Within HSEsol+SOC, iridium (Cmcm) is found to have a calculated E_gap of 0.0 eV. When Ir (Fm-3m) is measured, the band gap is 0 eV (a metal, no gap).
Within HSE06, P4 Ti1 (C2/m) is found to have a calculated E_gap of 0.0 eV.
Within evGW0@r²SCAN, sodium hydrosulfide (I4/m) is found to have a calculated E_gap of 5.3 eV.
Within HSE06+D3(BJ), Al1 Br1 S1 (C2/m) (fixed AlSCl cell) is found to have a calculated E_gap of 4.3 eV.
Rh1 Sn1 V1 (F-43m) (fixed TaRhSn cell) was studied in HSE06, where its calculated E_gap equals 1.4 eV.
Within GW (G₀W₀@PBE), NaClF2 (P63/mmc) is found to have a calculated E_gap of 6.8 eV.
Within HSE06, Br1 Cs2 F5 K1 Mo1 (I4mm) is found to have a calculated E_gap of 3.8 eV.
Ag1 As1 Ba2 (R-3m) (fixed Ba2AgP cell) was studied in HSE06, where its calculated E_gap equals 1.0 eV.
C4 Ti1 W3 (Cmm2) was studied in r²SCAN, where its calculated E_gap equals 0.0 eV.
As1 Ca2 Li1 O1 (P4/mmm) was studied in CAM-B3LYP, where its calculated E_gap equals 3.8 eV.
Within r²SCANh, Sn3GeS2Se6 (P3m1) (+1.6% biaxial strain in the (0001) plane) is found to have a calculated E_gap of 0.8 eV.
Within r²SCAN-L, Ta5TiC3 (P3m1) is found to have a calculated E_gap of 0.0 eV.
MoIr2 (Cmcm) was studied in SCAN, where its calculated E_gap equals 0.0 eV.
ordered Ga0.25In0.75P0.25As0.75 (Cm) was studied in LAK, where its calculated E_gap equals 0.7 eV.
MnOsAl (P4/nmm) (+1% uniaxial strain along [100]) was studied in MS2, where its calculated E_gap equals 0.0 eV.
Ni2 Si2 Y1 (I4/mmm) ((110) plane strained biaxially by +2%) was studied in rev-vdW-DF2, where its calculated E_gap equals 0.0 eV.